{"formula": "Hf3ZrN4", "sg": "Cmmm", "case": "at 1.5 GPa", "xc": "PW91", "electronic DOS in a window of about ±0.2 eV centered on the Fermi energy [states/eV per atom]": 0.326}
{"formula": "GeO2", "sg": "I41/amd", "observed": "GeO2 (P42/mnm): static permittivity 14.5 (single crystal, in the basal plane, infrared reflectance)", "xc": "DFT (PBE)", "static dielectric constant": 12.8}
{"formula": "iron monosilicide (FeSi)", "sg": "P6/mmm, hexagonal", "observed": "FeSi (phase not stated): saturation moment per atom 0.1 μB (5 K, disordered alloy, per Fe atom, magnetisation measurements)", "xc": "DFT (PBEsol)", "magnetic moment [μB per atom]": 0.57}
{"formula": "ordered Ga0.5Al0.5P", "sg": "Pmn2_1, orthorhombic", "xc": "PET-MAD-S 1.6 (machine-learned potential)", "V/N [Å³/atom]": 20.4}
{"formula": "Ga4P3N", "sg": "Amm2, orthorhombic", "xc": "GFN1-xTB (tight binding)", "remark": "without LO-TO splitting", "ω_max(Γ) [cm^-1]": 366}
{"formula": "ordered AlSb0.75P0.25", "sg": "P-43m, cubic", "case": "under biaxial strain of -3% in the (001) plane", "xc": "PET-OMat-S+D3(BJ) (machine-learned potential)", "V/N [Å³/atom]": 25.8}
{"formula": "ScCd2InO5", "sg": "P6_3/mmc, hexagonal", "xc": "SevenNet-0 (machine-learned potential)", "V/N [Å³/atom]": 14.9}
{"formula": "TiOCl", "case": "sheet, +2.4% biaxial strain in its plane", "xc": "DFT (PBEsol)", "electronic DOS in a window of about ±0.2 eV centered on the Fermi energy [states/eV per atom]": 0.522, "elastic strain energy [meV per atom]": 9.058, "mean in-plane stress (σ_xx + σ_yy)/2 (negative in compression) [N/m]": 3.285}
{"formula": "AlB3P4", "sg": "Pmm2, orthorhombic", "xc": "DFT-LDA", "V/N [Å³/atom]": 17.0}
{"formula": "Sc2V2CoCu", "sg": "P4/mmm", "xc": "DFT (PBEsol)", "formation enthalpy [eV atom⁻¹]": 0.01}
{"formula": "PbAlGeH", "sg": "P3m1", "xc": "DFT (PBE)", "calculated electronic band gap [eV]": 0.00}
{"formula": "Ta3VO10", "sg": "Pm, monoclinic", "xc": "MACE-MPA-0 (machine-learned potential)", "V/N [Å³/atom]": 13.8}